A sheet of 3R-MoSSe (space group R3m) (2 layers) was studied in r2SCAN+D3(BJ) (remark: doubtful), where its E$_{vac}$ − E$_{VBM}$ equals 4.59 eV. Within HSE, hexagonal WMoS$_2$Se$_2$ (space group No. 187) is found to have a calculated width of the largest electronic gap close to E$_F$ of 1.509 eV and a calculated occupied-unoccupied gap of 1.509 eV. In experiments on WMoS2Se2 (alloy, P63/mmc), the optical gap is 1.74 eV (nanostructure, UV-Vis absorbance). orthorhombic Hf$_2$Ti$_2$CN (space group No. 65) was studied in GGA-PBE, where its lattice parameter a equals 7.046 angstrom, its unit-cell edge length b equals 7.643 angstrom, its unit-cell edge length c equals 3.204 angstrom, its ρ$_{calc}$ equals 9.213 g cm⁻³, its avg. NN distance r$_{NN}$ equals 2.161 angstrom and its minimum atomic pair distance r$_{min}$ equals 2.124 angstrom. Within r²SCAN, the tetragonal ScInN$_2$ (110) surface (space group No. 123) (6.8 Å thick film) is found to have a surface formation energy of 1.13 J/m².